DFT results

At the PBEsol level, the (110) surface of Fe5Co3PtNi [P4mm] (7.7 Å film) shows a magnetic moment per atom of 2.01 μB/atom.
According to WC, a neutral Mg monovacancy (site 2 of 3) in Mg₅Zn₃O₈ [P2/m] (32-atom simulation cell) (remark: doubtful: the moment doesn't fit the electron count, so bands are partly filled on this k-mesh) has a calculated largest spacing between adjacent energy levels near the Fermi level of 2.808 eV and a calculated E_LUMO − E_HOMO of 0.000 eV.
According to HSE06, the Ca₂PN₃ (001) surface [Cmce] (5.6 Å thick film) has a calculated minimum direct energy gap of 3.142 eV.
According to r2SCAN+D3(BJ), the neutral Na self-interstitial in NaAgCl₆ [P1̄] (32-atom supercell, referenced to the pure elements) (remark: doubtful: it includes the strain energy of another functional's geometry) has a defect formation energy of -3.66 eV.
According to r2SCAN, Pb on the Al site in Nb₂CuAl₃ [R3̄m] (1 in every 12 substituted) (remark: doubtful) has a substitutional energy of 2.73 eV.
At the WC level, ScZrN₂ [R3̄m] (remark: doubtful: it includes the strain energy of another functional's geometry) shows a formation energy of -2.30 eV per atom.
At the r2SCAN+SOC level, Ba₅SrZn₆Ga₂ [P1] (widely separated impurity pair) shows an electronic density of states near the Fermi level (within about 0.4 eV) of 0.770 states/eV per atom.
According to HSE06, the La₆NbO₁₂ (101̄1) surface [R3̄] (13.2 Å thick film) (remark: doubtful: it includes the strain energy of another functional's geometry) has a surface energy per unit area of 0.86 J/m^2.
As measured, InSe (layered, R3m) has an electron affinity of 4.45 eV (few layers). According to r2SCAN+D3(BJ), a sheet of ε-indium(II) selenide (1L) has an electron affinity (EA) of 4.20 eV.
At the r2SCAN+rVV10 level, a neutral Ba monovacancy in double perovskite Ba₂LuIrO₆ (30-atom simulation cell) shows an electronic density of states near the Fermi level (within about 0.4 eV) of 0.203 states/eV per atom, a spin polarization near the Fermi level of -76.83 %, a net spin magnetization integrated over the cell of 8 μ_B and a maximum local spin moment of 1.194 μ_B.
At the PBEsol level, Br on the As site in rock-salt indium monoarsenide (1 in every 16 substituted) (remark: doubtful) shows a substitutional energy of -1.60 eV.
At the r2SCAN level, AlIn2N2Sb [Cm] shows a mean atomic volume of 18.7 A^3/atom.